Calculated properties

D019 Ti3In (P63/mmc) (+1% uniaxial strain along [1-100]) was studied in r²SCAN, where its DOS within ~0.2 eV of EF equals 0.865 states/eV per atom, its E_strain equals 0.534 meV per atom and its applied uniaxial stress (σ > 0 for tension) equals 1.228 GPa.
ordered Ta0.5Nb0.5 (Pmm2) was studied in HISS, where its DOS within ~0.2 eV of EF equals 1.103 states/eV per atom.
Sc5PdGe4 (P4/mmm) was studied in r²SCAN+SOC (remark: doubtful: the average over energy may be far from the value at the Fermi level itself, and can even change the other way), where its DOS within ~0.2 eV of EF equals 0.721 states/eV per atom.
ordered Ta0.8Nb0.2Mo (P4/mmm) (+2.25% shear strain between [100] and [001]) was studied in MVS, where its DOS within ~0.2 eV of EF equals 0.679 states/eV per atom.
Within TM, Sn2Te3 (R-3m) (+3.6% biaxial strain in the (0001) plane) is found to have a DOS within ~0.2 eV of EF of 0.515 states/eV per atom.
Within HSE, Ti4O5 (I4/m) (+2% biaxial strain in the (100) plane, other dimensions held) is found to have a DOS within ~0.2 eV of EF of 0.293 states/eV per atom, an E_strain of 10.87 meV per atom and a ⟨σ∥⟩ (tension positive) of 10.26 GPa.
Co2Nb3Ge4 (C2/m) (on the lattice of Co2Hf3Ge4) was studied in GGA-PBEsol, where its DOS within ~0.2 eV of EF equals 0.670 states/eV per atom, its spin polarisation of the electronic states near the Fermi level equals -11.93 % and its maximum local spin moment equals 0.462 μB.
Within MS-PBEl, Si2C3 (Imma) is found to have a DOS within ~0.2 eV of EF of 0.213 states/eV per atom.
Sn2TaZrO6 (R3m) was studied in r²SCAN, where its DOS within ~0.2 eV of EF equals 0.490 states/eV per atom.
Within DFT-LDA, ZnMnGe (P4/nmm) (remark: not the ground state) is found to have a DOS within ~0.2 eV of EF of 0.573 states/eV per atom, a spin polarisation of the electronic states near the Fermi level of -0.87 % and a maximum local spin moment of 1.780 μB.
A15 vanadium-gallium (no spin) was studied in r²SCAN, where its DOS within ~0.2 eV of EF equals 1.678 states/eV per atom.
Re3Ir (Pm-3m) (+2% biaxial strain in the (001) plane, other dimensions held) was studied in HSE12, where its DOS within ~0.2 eV of EF equals 0.453 states/eV per atom and its Fermi-surface average of vF equals 8.649 10⁵ m/s.
CsTmS2 (P63/mmc) was studied in DFT-LDA, where its DOS within ~0.2 eV of EF equals 3.256 states/eV per atom, its spin polarisation of the electronic states near the Fermi level equals -94.78 % and its maximum local spin moment equals 1.630 μB.
Within r²SCAN, TaCo (Pm-3m) (-3% biaxial strain in the (001) plane, other dimensions held) (remark: not the ground state) is found to have a DOS within ~0.2 eV of EF of 0.331 states/eV per atom, a Fermi-surface average of vF of 4.993 10⁵ m/s, a spin polarisation of the electronic states near the Fermi level of 38.18 % and a maximum local spin moment of 1.625 μB.
Sn2ZrS3Te3 (P3m1) (+0.8% uniaxial strain along [11-20]) was studied in HSE, where its DOS within ~0.2 eV of EF equals 0.134 states/eV per atom.
Within DFT-LDA, Ba2PtCuSb2 (P-6m2) (-3% biaxial strain in the (0001) plane) is found to have a DOS within ~0.2 eV of EF of 0.351 states/eV per atom.
Cs2NbBr4I2 (I4/mmm) was studied in r²SCAN (remark: doubtful: a missing or small moment may come from starting with too little spin, or none), where its DOS within ~0.2 eV of EF equals 1.169 states/eV per atom.
Within GGA-PBEsol, TaMn2Ga (Fm-3m) is found to have a DOS within ~0.2 eV of EF of 0.782 states/eV per atom, a Fermi-surface average of vF of 2.190 10⁵ m/s, a spin polarisation of the electronic states near the Fermi level of -91.56 %, a G_Hill of 105.1 GPa, a modulus of elasticity (Hill average) of 272.9 GPa and an elastic constant C11 of 318.6 GPa.
Within vdW-DF-cx, NbCoSe2 (P-4m2) is found to have a DOS within ~0.2 eV of EF of 0.758 states/eV per atom, a Fermi-surface average of vF of 1.626 10⁵ m/s, a spin polarisation of the electronic states near the Fermi level of -1.55 % and a maximum local spin moment of 0.305 μB.
Within DFT-LDA, L12 titanium trialuminide (-1.5% biaxial strain in the (001) plane) is found to have a DOS within ~0.2 eV of EF of 0.587 states/eV per atom and a Fermi-surface average of vF of 5.171 10⁵ m/s.
AlB3As4 (R3m) (on the lattice of AlB3P4) was studied in GGA-PBEsol, where its DOS within ~0.2 eV of EF equals 0.144 states/eV per atom.
Within GGA-PBEsol, Pd6CuAu (P2/m) is found to have a DOS within ~0.2 eV of EF of 1.481 states/eV per atom.
GeSe3 (P21/m) (+1.6% biaxial strain in the (001) plane) was studied in GGA-PBEsol, where its DOS within ~0.2 eV of EF equals 0.064 states/eV per atom.
Ba2AlO4 (I4/mmm) (on the lattice of Ba2InO4) was studied in r²SCAN, where its DOS within ~0.2 eV of EF equals 0.932 states/eV per atom.
Au3CoIn2 (P3m1) was studied in HSE, where its DOS within ~0.2 eV of EF equals 0.292 states/eV per atom, its spin polarisation of the electronic states near the Fermi level equals -5.48 % and its maximum local spin moment equals 1.908 μB.
BaZrN2 (R-3m) (-0.8% biaxial strain in the (10-10) plane) was studied in GGA-PBEsol (remark: doubtful: the average over energy may be far from the value at the Fermi level itself, and can even change the other way), where its DOS within ~0.2 eV of EF equals 0.183 states/eV per atom.
Within r²SCAN, AgZn5 (Cmmm) is found to have a DOS within ~0.2 eV of EF of 0.274 states/eV per atom and a ΔE (vs. P-62m phase) of 47.53 meV per atom.
platinum digermanide (Pnnm) was studied in rev-vdW-DF2, where its DOS within ~0.2 eV of EF equals 0.389 states/eV per atom, its G_Hill equals 48.67 GPa, its modulus of elasticity (Hill average) equals 126.6 GPa, its ν (Hill average) equals 0.301, its longitudinal acoustic velocity (polycrystalline average) equals 4.094 km s⁻¹ and its aggregate shear-wave velocity VS equals 2.185 km s⁻¹.
Within r²SCAN, Co2Pt2NiAl (C2/m) (+3% uniaxial strain along [001], other dimensions held) (remark: doubtful: the cells may be in different spin or electronic states, so their differences needn't come from the stated change) is found to have a DOS within ~0.2 eV of EF of 0.862 states/eV per atom, a spin polarisation of the electronic states near the Fermi level of -62.68 % and a maximum local spin moment of 1.914 μB.
Fe6GaTl (P4/mmm) (+1.5% biaxial strain in the (001) plane) was studied in r²SCAN, where its DOS within ~0.2 eV of EF equals 0.583 states/eV per atom, its spin polarisation of the electronic states near the Fermi level equals -38.84 %, its maximum local spin moment equals 2.758 μB, its element-resolved orbital moment for the most magnetic element equals 0.064 μB, its E_strain equals 2.041 meV per atom and its ⟨σ∥⟩ (tension positive) equals 1.248 GPa.
Measurements on NiFe (alloy, Fm-3m) find an ordered moment of 2.6 μB (for Fe, neutron diffuse scattering). Within r²SCAN+SOC, NiFe (Pm-3m) is found to have a DOS within ~0.2 eV of EF of 1.287 states/eV per atom, a maximum local spin moment of 3.112 μB and a largest absolute orbital contribution to an atom's magnetic moment of 0.053 μB.
MgNi4Ga3 (R-3m) (at 8 GPa) was studied in optPBE-vdW, where its DOS within ~0.2 eV of EF equals 0.429 states/eV per atom.